Simulation summary

SnO$_{2}$ (space group P3$_{2}$21) / rev-vdW-DF2 / volume 16.7 Å³ per atom; vs experimental value: SnO2 (P42/mnm): volume = 11.92 Å³/atom (diffraction)
LuTaO$_{4}$ (space group P$\bar{4}$m2), P = 4 GPa / DFT (PBE) / volume 11.1 Å³ per atom; vs experimental value: LuTaO4 (P2/c) at ambient pressure: volume = 11.92 Å³/atom (diffraction)
CoNi2GeSi2 (space group Pm), +1.5% biaxial strain in the (001) plane / DFT (PBEsol) / volume 11.8 Å³ per atom
Ru6GeSi (space group R-3m) / PET-OMat-S (machine-learned potential) / volume 14.0 Å³ per atom
Ti$_{4}$CN$_{3}$ (space group Cmmm) / DFT (PBE) / volume 9.7 Å³ per atom
Zn$_{3}$SeTe$_{2}$ (space group Imm2) / DFT (LDA) / volume 25.4 Å³ per atom
TaNb$_{5}$N$_{6}$ (space group Imm2) / DFT (PBEsol) / volume 10.6 Å³ per atom
Ba$_{3}$Fe$_{2}$WO$_{9}$ (space group P6$_{3}$mc) / PBE+U / volume 14.1 Å³ per atom
SnF$_{4}$ (space group I4/mmm) / PBE+D3(BJ) / volume 13.8 Å³ per atom; vs experimental value: volume = 13.01 Å³/atom (diffraction)
MgHgH$_{3}$F (space group Amm2), P = 2 GPa / DFT (PBEsol) / volume 11.4 Å³ per atom
Cr$_{2}$WHfN$_{4}$ (space group P3m1) / DFT (PBEsol) (remark: doubtful) / volume 9.3 Å³ per atom
TaVCN (space group Pmm2) / DFT (PBE) / volume 10.2 Å³ per atom